Calculated properties

Compound, Symmetry, experimental value, Theory, Result
NiMn2P2, P-4m2, -, r2SCAN, mass per unit volume 5.64 g/cm^3; atomization energy per atom 4.18 eV/atom; N(E_F) 0.34 per eV per atom
GeH2Br2, P21, -, r2SCAN+D4, mass per unit volume 3.09 g/cm^3; energy relative to competing phases 40 meV/atom
Sr2PtSe, Fm-3m, -, r2SCAN+rVV10, shear modulus of elasticity 29 GPa; elastic modulus (E) 74 GPa
LaO2H, I4/mcm, -, HSE06, computed VBM–CBM gap 2.94 eV
Ta7Te4, I-4m2, -, PBE, mass per unit volume 9.83 g/cm^3; atomization energy per atom 6.10 eV/atom; N(E_F) 0.73 per eV per atom
Ag3KS2, Fd-3m, -, r2SCAN, r2SCAN-calculated ε_inf 5.63
BaTe2, I4/mcm, -, "PBEsol, on the structure from r2SCAN+rVV10", PBEsol high-frequency dielectric constant 8.93
Bi2TeSe2, P-3m1, -, r2SCAN+rVV10, net magnetic moment μ 0.00 μB per atom
NbVF7, R3, -, r2SCAN+U, formation energy per atom -3.24 eV/atom
AuPt2U2Si, Cmcm, -, PBE, site magnetic moment (max.) 1.74 μ_B; saturation magnetisation μ_0M_s 0.43 T; abs((N_↑ − N_↓)/(N_↑ + N_↓)) at E_F 53 %; energy of the lowest non-ferromagnetic order relative to the ferromagnetic state 5 meV per magnetic atom
LiBrO3, Pnma, -, HSE06, computed VBM–CBM gap 5.78 eV
Fe2La2As3, P2/c, -, r2SCAN, site magnetic moment (max.) 3.03 μ_B; saturation magnetisation μ_0M_s 0.00 T; abs((N_↑ − N_↓)/(N_↑ + N_↓)) at E_F 0.0 %; energy of the lowest non-ferromagnetic order relative to the ferromagnetic state -80 meV per magnetic atom
Mn2NH, P4/mmm, -, r2SCAN, volume 8.6 Å3/atom
NaGeOsO5, C2/c, -, r2SCAN+rVV10, formation energy per atom -1.62 eV/atom
NbOI2, C2, -, HSE06+D3, volume 25.7 Å3/atom
calcite-type ScBO3, -, density 3.45 g/cm³ (calcite type), r2SCAN, mass per unit volume 3.44 g/cm^3; energy relative to competing phases -18 meV/atom; atomization energy per atom 7.02 eV/atom
NbTiTe2Se2, P2/m, -, r2SCAN+rVV10, mass per unit volume 6.23 g/cm^3; energy relative to competing phases 44 meV/atom; atomization energy per atom 4.58 eV/atom; N(E_F) 0.59 per eV per atom
BaCo2O4, Cmc21, -, r2SCAN+U, mass per unit volume 5.01 g/cm^3; energy relative to competing phases 49 meV/atom
PtIrLaSi2, I4mm, -, r2SCAN, volume 18.4 Å3/atom
InMg2NaTe4, Pmn21, -, r2SCAN+rVV10, net magnetic moment μ 0.00 μB per atom
Cs2FeSnF6, Immm, -, r2SCAN+U, mass per unit volume 5.07 g/cm^3; energy relative to competing phases 65 meV/atom
SnFeCsS3, Fmm2, -, r2SCAN, mass per unit volume 3.91 g/cm^3; energy relative to competing phases 41 meV/atom; atomization energy per atom 3.76 eV/atom
MnOHCl, Pmn21, -, r2SCAN+U+rVV10, maximal altermagnetic spin-splitting energy 0.30 eV; average altermagnetic (AM) splitting of opposite-spin bands 0.061 eV; stabilization energy of the best altermagnetic state over the best non-altermagnetic state 12.5 meV per magnetic atom
Cu3SbS4, Pmn21, "Cu3SbS4 (I-42m): formation enthalpy -248 kJ/mol (powder, 298 K, EMF)", HSEsol, formation energy per atom -0.34 eV/atom